We ran DFT-PBEsol on rhombohedral CsNa2LaCl6 in R3 (on the lattice of CsNa2YCl6) and found that its static relative permittivity is 6.3.
When Y3RuAu2 in P4/mmm is calculated with SevenNet-0 (machine-learned potential), the atomic volume is 22.3 Å^3/atom.
When rhombohedral barium titanate in R3m is calculated with DFT-r2SCAN (remark: without LO-TO splitting), the maximum zone-center phonon frequency (no LO-TO splitting) is 525 1/cm. Measurements on BaTiO3 (R3m) find a highest zone-centre phonon of 522 cm⁻¹ (single crystal, Raman scattering).
When CaMgTl2BrCl5 in P1 is calculated with DFT-r2SCAN (remark: doubtful), the calculated lowest direct bandgap is 4.245 eV.
When orthorhombic NiAu2CuSn2 in Immm (at 8 GPa) is calculated with vdW-DF, the D(E) averaged from about 0.2 eV below to about 0.2 eV above EF is 0.438 states/eV per atom.
We ran DFT-HSE06 on monoclinic VNbGe4 in C2/m and found that its D(E) averaged from about 0.2 eV below to about 0.2 eV above EF is 0.300 states/eV per atom.
We ran DFT-PBEsol on rhombohedral SnSi6C7 in R3m and found that its lowest optical phonon frequency at Γ (imaginary shown as negative) is 82.28 1/cm, its average ε∞ is 7.558, its average κL at 300 K is 150.1 W/(m K), its lattice thermal conductivity κ⊥ (normal to c) at 300 K is 197.7 W/(m K), its lattice thermal conductivity κL along c at 300 K is 54.78 W/(m K) and its mean κ_lat of the monoisotopic crystal at T = 300 K is 185.0 W/(m K).
We ran BEEF-vdW on Heusler Pd2InMg (remark: doubtful: it includes the strain energy of another functional's geometry) and found that its heat of formation is -0.63 eV per atom.
We ran DFT-PBEsol on triclinic YLu5WO12 in P1 and found that its average ε∞ is 4.786 and its directionally averaged long-wavelength refractive index is 2.188.
When Hf2CS in R-3m is calculated with DFT-r2SCAN, the basal-plane ρe-ph at 300 K is 25.17 μΩ-cm, the phonon resistivity ρph parallel to c at T = 300 K is 167.4 μΩ-cm, the electron-phonon coupling strength λ is 0.382 and the 300 K electron mean free path is 8.467 nm.
When tetragonal LuSi2NbO8 in I-4m2 is calculated with sX-LDA, the calculated E_gap is 4.20 eV.
When K2SrCdNiS4 in Cm is calculated with DFT-PBEsol, the total magnetic moment per atom is 0.22 μB/atom.